Simulation summary

crystal, space group, system, method, result, experiment
orthorhombic TiTm₂O₅, "Pnma, #62", "U: 5, valence: 3", "r2SCAN+U, with Tm³⁺ and U = 5 eV", band gap with the 4f electrons by r2SCAN+U 3.81 eV, -
AgCu2GeTe4, I-42m, (100) surface, r2SCAN+rVV10, surface energy 0.6 J/m2, -
rhombohedral Al₄Ga₁₂P₁₅N, "R3m, #160", -, r2SCANh, formation energy -0.6 eV/atom, -
tetragonal TiScO, "P4/nmm, #129", -, r2SCAN meta-GGA, surface energy of the lowest termination of the easiest face 1.15 J/m², -
La2MoO6, I41/acd, -, HSE06 hybrid DFT, calculated least direct gap 4.06 eV, "optical gap = 3.65 eV (at an unstated temperature, by reflection spectroscopy, on a powder)"
cubic SnSc₃N, "Pm3̄m, #221", -, r2SCAN+rVV10, magnetic moment 0.0 μB/atom, -
orthorhombic In₅Cu₃La₂, "Ibam, #72", -, r2SCAN meta-GGA, density 7.63 g/cm³; energy above competing phases 13 meV/atom; cohesive energy 3.59 eV/atom; states at Fermi level 0.42 per eV per atom, -
Bi2MgHfO6, R3, neutral O vacancy, r2SCAN meta-GGA, change of the net moment by a vacancy 0.00 μB, -